{"formula": "Ac2O2Te", "sg": "P-3m1", "xc": "DD-r²SCANH with spin-orbit coupling", "energy by which the lowest direct gap exceeds the band gap with the DD-r2SCANH functional [eV]": 0.12}
{"formula": "BeSiF6", "sg": "Imm2", "xc": "r2SCAN", "remark": "without LO-TO splitting", "ω_max(Γ) [1/cm]": 874}
{"formula": "ReTc5Sn2As12", "sg": "Fmm2", "xc": "r²SCAN+rVV10", "formation energy from the elements [eV atom⁻¹]": -0.27}
{"formula": "chalcopyrite cadmium germanium phosphide", "sg": "I4̄2d", "experiment": "size of the birefringence 0.0135 (at 2100 nm, optically positive, prism), refractive index 3.15 (chalcopyrite, at 10600 nm)", "xc": "an independent-particle absorption spectrum (r²SCAN+rVV10, shifted to HSE06's gap)", "Δn at 589 nm": 0.026, "real part of the complex refractive index at 589 nm": 3.77, "calculated absorption onset relative to the band gap [eV]": 0.20}
{"formula": "Cs₃GaO₆W", "sg": "Cmc2₁", "xc": "r2SCAN", "crystallographic density D_x [g/cc]": 5.20, "energy above the convex hull of competing phases [meV atom⁻¹]": 24, "cohesive energy per atom [eV atom⁻¹]": 4.93}
{"formula": "Sr3Tl", "sg": "Pm-3m", "xc": "r2SCAN", "crystallographic density D_x [g/cc]": 4.82, "cohesive energy per atom [eV atom⁻¹]": 2.03}
{"formula": "Cd2PtTe2Br4", "sg": "P-3m1", "xc": "vdW-DF3-opt2", "formation energy from the elements [eV atom⁻¹]": -0.68}
{"formula": "Ba₂HgO₃", "sg": "P6̄m2", "xc": "r²SCAN+rVV10", "static dielectric constant": 14.5}
{"formula": "TaVAl6", "sg": "P4/mmm", "xc": "r2SCAN", "V/N [Å3/atom]": 15.1}
{"formula": "MgGa2N2", "sg": "R-3m", "xc": "a calculation of effective masses (r²SCAN on HSE06's structure, without spin-orbit coupling)", "average effective mass of holes with the r²SCAN functional [m₀]": 0.50, "electron effective mass for density of states calculations [m₀]": 0.88, "minimum directional electron effective mass [m₀]": 0.37, "effective electron mass m_n* in the direction of largest mass [m₀]": 0.42, "energy separation to the next conduction band at the CBM [eV]": 3.36, "m*_DOS,h [m₀]": 2.31}
{"formula": "F₆Na₃Tl", "sg": "R3", "xc": "r²SCAN+rVV10", "magnetic moment [μB/atom]": 0.00}
{"formula": "HgK₄Sb₂", "sg": "R3̄m", "xc": "HSE06", "formation energy from the elements [eV atom⁻¹]": -0.52}
{"formula": "B₂Ba₃S₆", "sg": "R3̄c", "xc": "r²SCAN+rVV10 with independent particles and HSE06's gap, where absorption reaches 1 per μm", "remark": "by direct transitions alone, 0.18 eV above the indirect gap", "absorption onset (α = 1 μm⁻¹) [eV]": 4.14}
{"formula": "OsP₂Pd₆Pt₉", "sg": "C2/m", "xc": "r2SCAN", "V/N [Å3/atom]": 14.9}
{"formula": "MoNbTe₄", "sg": "Cm", "xc": "isotropic Eliashberg theory in PBEsol", "isotropic Eliashberg T_c [K]": 4.9}
{"formula": "InOY₃", "sg": "Pm3̄m", "xc": "PBEsol", "ρ(300 K) for 8 nm × 8 nm wire [uOhm cm]": 36.4}
{"formula": "Ir₆OsRh", "sg": "Fm3̄m", "xc": "time-dependent r²SCAN", "position of the main maximum of −Im(1/ε) in TD-DFT [eV]": 33.9}
{"formula": "HoP", "sg": "Fm-3m", "xc": "PBEsol, quasi-harmonic to first order", "average linear thermal expansion coefficient from 300 to 1000 K calculated with PBEsol [ppm/°C]": 9.4, "direction-averaged linear CTE at 300 K from PBEsol [ppm/°C]": 8.9, "average Grüneisen parameter at 300 K (PBEsol)": 1.41}
{"formula": "lead(II) oxide (PbO)", "sg": "C2/c", "experiment": "PbO (P4/nmm): volume 19.64 Å³/atom (2 K, diffraction)", "xc": "r²SCAN+rVV10", "V/N [Å3/atom]": 19.0}
{"formula": "FO₂RbSe", "sg": "Cmc2₁", "xc": "r2SCAN", "crystallographic density D_x [g/cc]": 3.89, "energy above the convex hull of competing phases [meV atom⁻¹]": 6, "cohesive energy per atom [eV atom⁻¹]": 3.62}
{"formula": "K2Pd2In", "sg": "P4/nmm", "xc": "r2SCAN", "magnetic moment [μB/atom]": 0.00}
{"formula": "Ca3HgGe", "sg": "P4/nmm", "xc": "r2SCAN", "formation energy from the elements [eV atom⁻¹]": -0.61}
{"formula": "NaORb", "sg": "P6₃/mmc", "xc": "r²SCAN+rVV10", "formation energy from the elements [eV atom⁻¹]": -1.20}
{"formula": "SSiTe", "sg": "Cc", "xc": "r²SCAN+rVV10", "largest principal effective mass of holes [m₀]": 1.86, "vertical energy spacing from the valence band edge to the next band below [eV]": 1.22, "minimum interband spacing to the next-higher band over near-edge electron states [eV]": 0.00, "smallest energy separation to the next band among states near the valence band maximum [eV]": 1.02}